{"formula": "OsY6O12", "sg": "R-3, no. 148", "xc": "LDA", "remark": "doubtful: it includes the strain energy of another functional's geometry", "ΔH_f [eV atom⁻¹]": -3.42}
{"formula": "Li4Sr3Si2", "sg": "C2/m, no. 12", "xc": "r²SCAN", "average nearest-neighbor distance at the 3-coordinate Li site [Å]": 2.863}
{"formula": "double perovskite barium yttrium niobate", "case": "+2.4% equibiaxial strain in (001)", "xc": "r²SCAN", "volume per atom [Å3/atom]": 15.7, "measured": "unstrained Ba2YNbO6 (Fm-3m): volume = 14.99 Å³/atom (diffraction)"}
{"formula": "SnCd2PbSe4", "sg": "Fmmm, no. 69", "xc": "PET-OMAD-S (machine-learned potential)", "volume per atom [Å3/atom]": 24.7}
{"formula": "Bi2Ba4S", "sg": "I4/mmm, no. 139", "case": "3 GPa", "xc": "r²SCAN", "hole effective mass m_h* harmonically averaged over directions [m₀]": 0.543}
{"formula": "Y2MgSiO6", "sg": "R-3, no. 148", "xc": "r²SCAN", "remark": "doubtful", "hole effective mass m_h* harmonically averaged over directions [m₀]": 1.973}
{"formula": "ZnPbMg2S4", "sg": "P3m1, no. 156", "case": "cell parameters taken from Mg2HgZnS4", "xc": "DD-r2SCANH", "calculated band-gap energy [eV]": 2.58}
{"formula": "NiPS3", "sg": "C2/m", "xc": "LDA", "remark": "doubtful: the gap is so narrow that the bands may be inverted", "hole effective mass m_h* harmonically averaged over directions [m₀]": 0.688}
{"formula": "Cu2CrSe4", "sg": "I-42m", "case": "-1% uniaxial strain along [001]", "xc": "PBEsol+DMFT", "maximum long-time d-shell magnetic moment in the paramagnetic phase [Bohr magnetons]": 0.122, "largest instantaneous d-shell magnetic moment [Bohr magnetons]": 1.916, "effective mass enhancement": 1.094}
{"formula": "15R-SiC", "sg": "R3m", "case": "+0.8% uniaxial strain along [1-100]", "xc": "r²SCAN", "CBM effective mass [m₀]": 0.35, "measured": "unstrained SiC (15R, R3m): electron mass = 1 m_e"}
{"formula": "HfTe3Se", "sg": "Ama2, no. 40", "xc": "HSE", "volume per atom [Å3/atom]": 30.0}
{"formula": "GaAl6P4As3", "sg": "R3m, no. 160", "xc": "HSE", "calculated E_g (direct) [eV]": 2.621}
{"formula": "TlNa2SbO4", "sg": "I-42m, no. 121", "xc": "GGA-PBEsol", "calculated band-gap energy [eV]": 2.15}
{"formula": "Fe4CoPd2Ni", "sg": "I4/mmm", "case": "-1.2% biaxial strain in the (001) plane", "xc": "r²SCAN", "volume per atom [Å3/atom]": 12.5}
{"formula": "AgTl5", "sg": "P4/mmm", "xc": "OFR2", "remark": "doubtful: it includes the strain energy of another functional's geometry", "ΔH_f [eV atom⁻¹]": 0.06}
{"formula": "GeBiSbTe4", "case": "two-dimensional (2D) nanosheet", "xc": "HSEsol", "remark": "doubtful", "E_vac − E_VBM [eV]": 5.51}
{"formula": "Au6MnHf", "sg": "C2/m, no. 12", "xc": "r²SCAN", "bulk elastic modulus [GPa]": 152}
{"formula": "HgCdSeTe", "sg": "P-4m2", "case": "Pmm2 order with 33% unlike pairs", "xc": "GGA-PBEsol", "energy per atom referenced to the P-4m2 atomic arrangement [meV per atom]": 0.014}
{"formula": "PbSnPd6In4", "sg": "C2/m, no. 12", "case": "+0.5% equibiaxial strain in (100)", "xc": "r²SCAN", "D(E) averaged from about 0.4 eV below to about 0.4 eV above E_F [states/eV per atom]": 0.299, "strain energy E_s [meV per atom]": 0.417, "mean in-plane normal stress in the tension-positive convention [GPa]": 0.717}
{"formula": "BaLi4P2", "sg": "R-3m", "xc": "r²SCAN", "ΔH_f [eV atom⁻¹]": -0.96}
{"formula": "elemental nitrogen", "sg": "P-1, no. 2", "xc": "r2SCAN-L", "CBM effective mass [m₀]": 1.46}
{"formula": "SrLi2AsP", "sg": "I4mm, no. 107", "xc": "PET-MAD-S 1.6 (machine-learned potential)", "bulk elastic modulus [GPa]": 46}
{"formula": "CdTi2Br4", "sg": "C2/m, no. 12", "xc": "TM", "remark": "doubtful: it includes the strain energy of another functional's geometry", "ΔH_f [eV atom⁻¹]": -1.03}
{"formula": "PdIr", "sg": "I4_1/amd, no. 141", "case": "cell parameters taken from IrNi", "xc": "HSE", "Debye temperature from elastic constants [K]": 481.1}
{"formula": "LaMn2SiGeC", "sg": "P4mm", "xc": "WC", "magnetization M [μ_B/atom]": 0.72}
{"formula": "monoclinic silver(I) carbonate", "case": "uniaxial strain ∥ [100]: +1.5%, transverse dimensions constant", "xc": "BEEF-vdW", "calculated E_g (direct) [eV]": 1.318}
{"formula": "VTi5C2", "sg": "Pm, no. 6", "xc": "GGA-PBEsol", "average nearest-neighbor distance at the 2-coordinate V site [Å]": 1.983}
{"formula": "PbAlAg2La", "sg": "P4/mmm, no. 123", "xc": "r²SCAN", "D(E) averaged from about 0.4 eV below to about 0.4 eV above E_F [states/eV per atom]": 0.430}
{"formula": "Ca4Mn3Zn", "sg": "Pmm2", "case": "at 1.5 GPa", "xc": "GGA-PBEsol", "volume per atom [Å3/atom]": 23.9}
{"formula": "GaYH4F2", "sg": "I4/mmm, no. 139", "xc": "GGA-PBEsol", "ΔH_f [eV atom⁻¹]": -1.13}
{"formula": "Ni2Pd3Co2", "sg": "R3m, no. 160", "xc": "SevenNet-l3i5 (machine-learned potential)", "lowest optical phonon frequency at Γ (imaginary shown as negative) [cm^-1]": 46.48}
{"formula": "V2CrFe9", "sg": "P4/mmm", "xc": "MACE-MPA-0 (machine-learned potential)", "remark": "without LO-TO splitting", "highest phonon wavenumber at q = 0 (without LO–TO splitting) [cm^-1]": 205}